DFT results

## Ir1 Ta3 [Pm-3n]
r²SCAN results
formation energy from the elements: -0.54 eV/atom

## C1 Ge9 Si2 [P3m1]
GFN1-xTB (tight binding) results
near-Fermi-level density of states (DOS, window half-width ≈ 0.4 eV): 0.152 states/eV per atom

## Pb5 S6 Sn1(110) slab [P2/m], 7.2-Å-thick slab
MACE-MPA-0 (machine-learned potential) results
specific surface energy: 0.26 J/m2

## Al1 Ca1 Pt1(100) slab [Pnma], 14.2-Å-thick slab
HSEsol results
workfunction: 4.12 eV

## Ta2C [Pnma]
HSE results
average volume per atom: 13.7 A^3/atom
measured: Ta2C (P-3m1): volume 13.77 Å³/atom (293 K, diffraction)

## Si-III, Cr_Si, 1-in-64 replacement
r²SCAN+rVV10 results
remark: doubtful: the moment doesn't fit the electron count, so bands are partly filled on this k-mesh
total spin magnetic moment of the cell: 2.5 μB
largest single-site spin moment (m_max): 2.809 μB

## Mg1 Mn1 O2 [C2/m], neutral Li_i, 32 atoms per supercell
GGA-PBEsol results
remark: doubtful: the moment doesn't fit the electron count, so bands are partly filled on this k-mesh
total spin magnetic moment of the cell: 0.550 μB
largest single-site spin moment (m_max): 4.200 μB

## Cu13 Pt2 [P-1]
r²SCAN+SOC results
near-Fermi-level density of states (DOS, window half-width ≈ 0.4 eV): 0.322 states/eV per atom

## Ba3As2Sb [P-62m]
GGA-PBEsol results
B0: 35 GPa

## Pt3 S5 Se5 Ti2 [Cm], 2D sheet, 1 layer thick
HISS results
theoretical smallest direct gap: 1.640 eV

## Ag4 Cu1 In1(11-20) slab [P3m1], 4.4-Å-thick slab
HSE12 results
theoretical Eg: 0.00 eV

## cubic AlAs, neutral V_As, 54 atoms per supercell
HSEsol results
largest single-site spin moment (m_max): 0.048 μB